Calculated properties

We ran r²SCAN on the Al_Pt^{×} defect in Ba2Pt6AlP (space group R-3m) (30-atom host supercell) and found that its mean outward shift of the defect site's first shell of neighbours is -0.040 Å and its largest shift of a host atom is 0.288 Å.

When the Ga_Si defect (site 9 of 10) in Sn3GeSi10 (space group Cm) (site fraction 1/50) is calculated with GGA-PBEsol, the substitution energy is -0.11 eV.

We ran PET-OMat-S (machine-learned potential) on Sc3ZnAl2 (space group P4/mmm) and found that its volume is 19.2 Å³/atom.

We ran HSE on a neutral O vacancy in Ba2CrNbO6 (space group Fm-3m) (40-atom cell) (remark: not the ground state; doubtful) and found that its calculated widest gap near the Fermi level is 0.777 eV.

We ran SevenNet-0+D3(BJ) (machine-learned potential) on Hg5SeTe4 (space group Cm) (remark: without LO-TO splitting) and found that its highest zone-center phonon is 155 cm-1.

We ran HSE on the P_O defect (site 2 of 2) in MgTa2O6 (magnesium ditantalate) (space group P42/mnm) (site fraction 1/24) and found that its calculated widest gap near the Fermi level is 1.936 eV, its calculated gap between filled and empty levels is 1.936 eV, its net spin moment of the cell is 1 μB and its largest spin moment on one atom is 0.469 μB. In experiments on undoped MgTa2O6 (P42/mnm), the band gap is 4.28 eV (absorption edge in optical transmission).

We ran HISS on the Sb_S defect (site 2 of 6) in Sc2S3 (discandium trisulfide) (space group P-1) (site fraction 1/24) and found that its calculated widest gap near the Fermi level is 1.116 eV, its calculated gap between filled and empty levels is 1.116 eV, its net spin moment of the cell is 1 μB and its largest spin moment on one atom is 0.397 μB. In the lab, undoped Sc2S3 (Fddd) shows a band gap of 2.78 eV.

When the (110) BaAu2InSn surface (space group P4/nmm) (7.3 Å thick film) is calculated with HSE, the calculated band gap is 0.00 eV.

We ran r²SCAN on K substituting for Sr (11-fold site) in Sr6PtBi2 (space group P-62m) (1 in 18) and found that its density of states within about 0.4 eV of the Fermi level is 0.555 states/eV per atom.

When the Ta_Sc defect (8-fold site) in Sc5Si3 (space group P63/mcm) (site fraction 1/30) is calculated with HSE, the substitution energy is 0.70 eV.

When As substituting for Ge in Ca3ZnAl3Ge2 (space group P31m) (1 in 6) is calculated with HSE, the substitution energy is -0.78 eV.

When a nanosheet of MgPb2I6 (space group C2/m) (2 layers thick) is calculated with vdW-DF-C09, the ionization potential is 6.18 eV.

When Hf2MoO6 (space group C2/m) is calculated with PBEsol+DMFT, the largest lasting moment of a d shell in the paramagnet is 1.769 μB and the largest instantaneous moment of a d shell is 2.175 μB.

We ran HSE on a nanosheet of Sb2Te3 (diantimony tritelluride) and found that its electron affinity is 4.14 eV.

When a neutral Rh-on-Nb antisite in Nb8RhCo2Sb4 (space group I-42m) (30-atom cell) is calculated with r²SCAN, the density of states within about 0.4 eV of the Fermi level is 0.712 states/eV per atom.

We ran HISS on the (010) surface of Cd3Zn2SeTe4 (space group Imm2) (8.8 Å film) and found that its ionization potential is 5.99 eV.